Computed values

CaTiO₃ (calcium titanium oxide) (Amm2) / SCAN / average volume per atom 12 Å^3/atom; vs expt.: CaTiO3 (Pnma): volume 11.17 Å³/atom (diffraction)